formula  symmetry  case  functional  remark  result  lab value
ZrHfN2  P4/mmm  ε_biax = +2% in the (001) plane  SevenNet-l3i5 (machine-learned potential)  -  strain-induced change in total energy 15.30 meV/atom; mean in-plane stress (negative in compression) 9.788 GPa  -
AlIn2ScO6  R3  -  HSE03  -  computed lowest direct bandgap 4.119 eV  -
InScN2  R-3m  -  GGA-PBEsol  doubtful: it includes the strain energy of another functional's geometry  ΔHf -0.92 eV per atom  -
YGaS3  R3c  at 0.5 GPa  GGA-PBEsol  -  crystal density 3.566 g/cc; mean Y-site bond distance (CN = 6) 2.701 Å  -
AlIn3Sb4  Pm  -  r²SCAN  -  mean Sb-site bond distance (CN = 4) 2.798 Å  -
InYN2  P4/nmm  ε_biax = +1.5% in the (001) plane  r²SCAN  doubtful  orientationally averaged electronic relative permittivity εr,∞ 8.498  -
Li3Ti2Ir3B  R3m  -  PET-OMat-S (machine-learned potential)  -  K0 141 GPa  -
B2 AlNi  Pm-3m  ε_biax = -3% in the (110) plane  GGA-PBE  -  average volume per atom 11.6 Å3/atom  unstrained AlNi (Pm-3m): volume 11.96 Å³/atom (diffraction)
Pb5Li2  P4/mbm  -  PET-OMAD-S (machine-learned potential)  without LO-TO splitting  top zone-centre optical mode 245 cm⁻¹  -
hexagonal diamond Si  P6_3/mmc  (10-10) plane strained biaxially by +1%, remaining dimensions unchanged  SCC-DFTB (tight binding)  -  frequency of the lowest Γ-point optical mode (negative values denote imaginary frequencies) 127.9 cm⁻¹  -
fcc Ir  -  -  GGA-PBE  -  C44 259.6 GPa  C44 256 GPa (fcc, 298 K)
SnGeBi2Te5  Cm  uniaxial [100] strain of +1.2%  GGA-PBEsol  -  longest Ge bond length in the first coordination shell 3.168 Å; avg. transverse strain εT -0.275 %  -
ZnMg3O4  R-3m  -  GGA-PBE  -  average volume per atom 9.8 Å3/atom  -
ScLuO3  R3m  at the lattice parameters of InScO3  HSE  -  computed lowest direct bandgap 5.227 eV  -
ZrRbBr3  P6_3/mmc  +3% shear, axes [1-100] and [11-20]  GGA-PBEsol  -  N(E) within ~0.2 eV of EF 0.472 states/eV per atom; strain-induced change in total energy 0.402 meV/atom; shear stress τ 0.157 GPa  -
Al5AgSe8  F-43m  -  MACE-MPA-0+D3(BJ) (machine-learned potential)  -  VRH shear modulus G 21.36 GPa; VRH-averaged elastic modulus E 58.62 GPa; C11 89.53 GPa; C12 70.09 GPa; C44 35.90 GPa; Hill-averaged Poisson ratio 0.372  -